According to RPBE, rock-salt yttrium antimonide has an isotropic shear modulus of 33.7 GPa, an orientation-averaged Young's modulus of 84.3 GPa, a Poisson coefficient ν in the isotropic approximation of 0.250, a C11 of 133 GPa, a C12 of 18.0 GPa and a C13 of 18.0 GPa.

At the PBE+D3 level, chalcopyrite zinc tin arsenide shows an isotropic shear modulus of 31.5 GPa, an orientation-averaged Young's modulus of 80.4 GPa, a Poisson coefficient ν in the isotropic approximation of 0.275, a C11 of 86.0 GPa, a C12 of 46.5 GPa and a C13 of 45.9 GPa. Measurements on it find a Young's modulus of 97.7 GPa.

According to HSEsol, anti-NiAs-type chromium monohydride has an isotropic shear modulus of 79.7 GPa, an orientation-averaged Young's modulus of 189 GPa, a Poisson coefficient ν in the isotropic approximation of 0.184, a C11 of 220 GPa, a C12 of 46.8 GPa and a C13 of 46.7 GPa.

At the PBE0 level, 211 MAX phase Ta2AlC shows an isotropic shear modulus of 113 GPa, an orientation-averaged Young's modulus of 286 GPa, a Poisson coefficient ν in the isotropic approximation of 0.268, a C11 of 319 GPa, a C12 of 162 GPa and a C13 of 132 GPa. Measurements on it find a shear modulus of 121 GPa (211 MAX phase), a Young's modulus of 292 GPa (211 MAX phase) and a Poisson's ratio of 0.2 (211 MAX phase).

According to RPBE, dolomite calcium magnesium carbonate has an isotropic shear modulus of 39.7 GPa, an orientation-averaged Young's modulus of 102 GPa, a Poisson coefficient ν in the isotropic approximation of 0.280, a C11 of 169 GPa, a C12 of 56.3 GPa and a C13 of 43.6 GPa. Experiment gives it a shear modulus of 45 GPa (dolomite), a Young's modulus of 116.6 GPa (dolomite), a Poisson's ratio of 0.3 (dolomite, isotropic polycrystal average), a C11 of 205 GPa (ultrasonic), a C12 of 71 GPa (ultrasonic) and a C13 of 57.4 GPa (dolomite).

At the SCAN level, BaZnF4 (barium zinc fluoride) (Cmc2_1, No. 36) shows an isotropic shear modulus of 28.1 GPa, an orientation-averaged Young's modulus of 73.4 GPa, a Poisson coefficient ν in the isotropic approximation of 0.307, a C11 of 143 GPa, a C12 of 46.1 GPa and a C13 of 69.3 GPa.

According to vdW-DF2, NaCl-type strontium selenide has an isotropic shear modulus of 26.7 GPa, an orientation-averaged Young's modulus of 65.4 GPa, a Poisson coefficient ν in the isotropic approximation of 0.225, a C11 of 89.5 GPa, a C12 of 14.6 GPa and a C13 of 14.6 GPa.

At the DFT (LDA) level, tetragonal LLF shows an isotropic shear modulus of 35.7 GPa, an orientation-averaged Young's modulus of 95.9 GPa, a Poisson coefficient ν in the isotropic approximation of 0.344, a C11 of 147 GPa, a C12 of 67.7 GPa and a C13 of 77.7 GPa.

According to DFT (LDA), Ta (Im-3m) has an isotropic shear modulus of 68.6 GPa, an orientation-averaged Young's modulus of 186 GPa, a Poisson coefficient ν in the isotropic approximation of 0.358, a C11 of 303 GPa, a C12 of 177 GPa and a C13 of 177 GPa. In experiments on it, the shear modulus is 69.2 GPa (bcc, polycrystal, 298 K), the Young's modulus is 185 GPa (bcc), the Poisson's ratio is 0.342 (bcc, 298 K), the C11 is 266 GPa (bcc) and the C12 is 161 GPa (bcc).

According to PBE+D3, CeCoIn5 (P4/mmm, No. 123) has an isotropic shear modulus of 45.0 GPa, an orientation-averaged Young's modulus of 112 GPa, a Poisson coefficient ν in the isotropic approximation of 0.248, a C11 of 136 GPa, a C12 of 39.6 GPa and a C13 of 45.7 GPa.

At the PBE+D3 level, gillespite (BaFeSi4O10) (remark: D3 may have made this false) shows an isotropic shear modulus of 25.6 GPa, an orientation-averaged Young's modulus of 69.7 GPa, a Poisson coefficient ν in the isotropic approximation of 0.361, a C11 of 142 GPa, a C12 of 92.0 GPa and a C13 of 58.1 GPa.

According to BLYP, EuO (Fm-3m) has an isotropic shear modulus of 58.0 GPa, an orientation-averaged Young's modulus of 143 GPa, a Poisson coefficient ν in the isotropic approximation of 0.229, a C11 of 172 GPa, a C12 of 45.8 GPa and a C13 of 45.8 GPa. In the lab, it shows a C11 of 192 GPa (78 K) and a C12 of 42.5 GPa (78 K).

At the optB88-vdW level, fcc platinum shows an isotropic shear modulus of 46.8 GPa, an orientation-averaged Young's modulus of 132 GPa, a Poisson coefficient ν in the isotropic approximation of 0.411, a C11 of 298 GPa, a C12 of 220 GPa and a C13 of 220 GPa. In the lab, it shows a shear modulus of 61 GPa (fcc, commercial purity), a Young's modulus of 168 GPa (293 K), a Poisson's ratio of 0.39, a C11 of 358 GPa (fcc) and a C12 of 250.7 GPa (single crystal, 300 K).

At the BEEF-vdW level, orthorhombic lanthanum gallate (Pnma, No. 62) shows an isotropic shear modulus of 74.3 GPa, an orientation-averaged Young's modulus of 191 GPa, a Poisson coefficient ν in the isotropic approximation of 0.285, a C11 of 216 GPa, a C12 of 97.2 GPa and a C13 of 92.6 GPa.

According to optB88-vdW, alpha-titanium has an isotropic shear modulus of 45.3 GPa, an orientation-averaged Young's modulus of 120 GPa, a Poisson coefficient ν in the isotropic approximation of 0.326, a C11 of 179 GPa, a C12 of 83.1 GPa and a C13 of 81.7 GPa. When it is measured, the shear modulus is 44.8 GPa (polycrystal, 298 K), the Young's modulus is 116 GPa (α, hcp, annealed), the Poisson's ratio is 0.32 (commercially pure), the C11 is 162 GPa (hcp, single crystal), the C12 is 92 GPa (α, hexagonal close-packed, single crystal, 298 K, adiabatic) and the C13 is 69 GPa (hcp, single crystal, 298 K).

At the hybrid DFT (HSE06) level, BeTe (F-43m) shows an isotropic shear modulus of 43.7 GPa, an orientation-averaged Young's modulus of 106 GPa, a Poisson coefficient ν in the isotropic approximation of 0.208, a C11 of 104 GPa, a C12 of 38.5 GPa and a C13 of 38.5 GPa. Measurements on BeTe (F-43m) find a C11 of 89 GPa (film, Raman frequencies of folded acoustic phonons).

At the r2SCAN0 level, NbRh3 (Pm-3m, No. 221) shows an isotropic shear modulus of 183 GPa, an orientation-averaged Young's modulus of 457 GPa, a Poisson coefficient ν in the isotropic approximation of 0.249, a C11 of 501 GPa, a C12 of 205 GPa and a C13 of 205 GPa.

According to r2SCAN+rVV10, hexagonal La2O3 (P-3m1) has an isotropic shear modulus of 45.6 GPa, an orientation-averaged Young's modulus of 122 GPa, a Poisson coefficient ν in the isotropic approximation of 0.338, a C11 of 219 GPa, a C12 of 131 GPa and a C13 of 88.8 GPa.

According to revPBE+D3, CeRhIn5 (P4/mmm, No. 123) has an isotropic shear modulus of 47.7 GPa, an orientation-averaged Young's modulus of 119 GPa, a Poisson coefficient ν in the isotropic approximation of 0.248, a C11 of 147 GPa, a C12 of 36.0 GPa and a C13 of 51.9 GPa. In the lab, it shows a C11 of 146.7 GPa (tetragonal HoCoGa5 type, single crystal, 300 K, resonant ultrasound spectroscopy), a C12 of 45.8 GPa (tetragonal HoCoGa5 type, single crystal, 300 K, resonant ultrasound spectroscopy) and a C13 of 54 GPa (tetragonal HoCoGa5 type, single crystal, 300 K, resonant ultrasound spectroscopy).

At the OFR2 level, zinc-blende CdTe (F-43m) shows an isotropic shear modulus of 13.7 GPa, an orientation-averaged Young's modulus of 37.0 GPa, a Poisson coefficient ν in the isotropic approximation of 0.351, a C11 of 52.4 GPa, a C12 of 36.0 GPa and a C13 of 36.0 GPa. Experiment gives it a shear modulus of 14 GPa (polycrystal, 298 K), a Young's modulus of 37.3 GPa, a Poisson's ratio of 0.4, a C11 of 53.3 GPa (zinc blende) and a C12 of 38.4 GPa (zincblende, 77 K).

According to rev-vdW-DF2, skutterudite CoAs3 (Im-3) has an isotropic shear modulus of 86.2 GPa, an orientation-averaged Young's modulus of 208 GPa, a Poisson coefficient ν in the isotropic approximation of 0.204, a C11 of 250 GPa, a C12 of 50.5 GPa and a C13 of 50.5 GPa.

At the DFT-PBEsol level, hcp terbium (P6_3/mmc, No. 194) shows an isotropic shear modulus of 24.6 GPa, an orientation-averaged Young's modulus of 61.6 GPa, a Poisson coefficient ν in the isotropic approximation of 0.254, a C11 of 73.9 GPa, a C12 of 22.0 GPa and a C13 of 25.0 GPa. As measured, it has a shear modulus of 23.27 GPa, a Young's modulus of 55.7 GPa (300 K), a Poisson's ratio of 0.255 (alpha, hcp), a C11 of 69.24 GPa (α, close-packed hexagonal, single crystal, 300 K), a C12 of 25 GPa (hexagonal, single crystal, 298 K) and a C13 of 21.8 GPa (single crystal).

According to LAK, antifluorite diberyllium boride (Fm-3m, No. 225) has an isotropic shear modulus of 119 GPa, an orientation-averaged Young's modulus of 282 GPa, a Poisson coefficient ν in the isotropic approximation of 0.187, a C11 of 269 GPa, a C12 of 91.4 GPa and a C13 of 91.4 GPa. In the lab, it shows a shear modulus of 123 GPa (ceramic, ultrasonic velocity).

According to rVV10, B2 nickel monoaluminide has an isotropic shear modulus of 72.0 GPa, an orientation-averaged Young's modulus of 188 GPa, a Poisson coefficient ν in the isotropic approximation of 0.306, a C11 of 208 GPa, a C12 of 138 GPa and a C13 of 138 GPa. When it is measured, the shear modulus is 70 GPa (single crystal, aggregate average of measured single-crystal constants), the Young's modulus is 193 GPa (polycrystal, 295 K), the Poisson's ratio is 0.307, the C11 is 204.6 GPa (single crystal) and the C12 is 143.2 GPa (single crystal).

At the r2SCAN+D4 level, CsSCN (cesium thiocyanate) (Pnma, No. 62) shows an isotropic shear modulus of 5.39 GPa, an orientation-averaged Young's modulus of 14.4 GPa, a Poisson coefficient ν in the isotropic approximation of 0.333, a C11 of 19.6 GPa, a C12 of 7.4 GPa and a C13 of 15.2 GPa.

At the revPBE level, cubic Laves phase yttrium dialuminide shows an isotropic shear modulus of 59.3 GPa, an orientation-averaged Young's modulus of 142 GPa, a Poisson coefficient ν in the isotropic approximation of 0.194, a C11 of 167 GPa, a C12 of 32.4 GPa and a C13 of 32.4 GPa. Measurements on it find a C11 of 171 GPa.

At the revPBE level, zirconium tin carbide MAX phase shows an isotropic shear modulus of 78.4 GPa, an orientation-averaged Young's modulus of 194 GPa, a Poisson coefficient ν in the isotropic approximation of 0.238, a C11 of 220 GPa, a C12 of 60.4 GPa and a C13 of 83.2 GPa. When it is measured, the Young's modulus is 178 GPa.

At the DFT-PBE level, SrGeO3 (Pm-3m) shows an isotropic shear modulus of 116 GPa, an orientation-averaged Young's modulus of 280 GPa, a Poisson coefficient ν in the isotropic approximation of 0.206, a C11 of 277 GPa, a C12 of 99.2 GPa and a C13 of 99.2 GPa.

At the DFT (r2SCAN) level, Mn2Al3Si3O11(OH)3 (P21/m) shows an isotropic shear modulus of 83.9 GPa, an orientation-averaged Young's modulus of 211 GPa, a Poisson coefficient ν in the isotropic approximation of 0.260, a C11 of 236 GPa, a C12 of 96.8 GPa and a C13 of 88.5 GPa.

At the DFT (r2SCAN) level, Ta4AlC3 (P6_3/mmc, No. 194) shows an isotropic shear modulus of 158 GPa, an orientation-averaged Young's modulus of 392 GPa, a Poisson coefficient ν in the isotropic approximation of 0.240, a C11 of 486 GPa, a C12 of 136 GPa and a C13 of 143 GPa. Experimentally, it has a shear modulus of 132 GPa, a Young's modulus of 324 GPa and a Poisson's ratio of 0.23 (β).

According to r2SCAN0, siderite (FeCO3) (R-3c) has an isotropic shear modulus of 48.6 GPa, an orientation-averaged Young's modulus of 130 GPa, a Poisson coefficient ν in the isotropic approximation of 0.334, a C11 of 238 GPa, a C12 of 125 GPa and a C13 of 85.3 GPa. As measured, it has a shear modulus of 51 GPa (siderite), a Poisson's ratio of 0.32 (siderite, isotropic polycrystalline average), a C11 of 229 GPa (by Brillouin spectroscopy), a C12 of 112 GPa (by Brillouin spectroscopy) and a C13 of 75 GPa (by Brillouin spectroscopy). As measured, FeCO3 (siderite, R-3c) has a Young's modulus of 125 GPa (film, 298 K, average, polycrystalline corrosion scale grown on carbon steel, Vickers micro-indentation).

At the MS2 level, 211 MAX phase vanadium aluminum carbide shows an isotropic shear modulus of 137 GPa, an orientation-averaged Young's modulus of 330 GPa, a Poisson coefficient ν in the isotropic approximation of 0.203, a C11 of 348 GPa, a C12 of 82.7 GPa and a C13 of 117 GPa. Measurements on it find a shear modulus of 116 GPa, a Young's modulus of 235 GPa and a Poisson's ratio of 0.2 (211 MAX phase).